Calculated properties

Q: What does HSE06+D3 give for CuAgP₂N₄ (I4̄, tetragonal)?
A: The magnetic moment is 0.00 μB/atom.

Task: estimate the HSE06 result for CuLaOS (P4/nmm, tetragonal).
Answer: calculated band gap 2.89 eV
In experiments on CuLaOS (P4/nmm), the band gap is 3.14 eV (tetragonal layered CuLaOS-type, powder, optical absorption edge).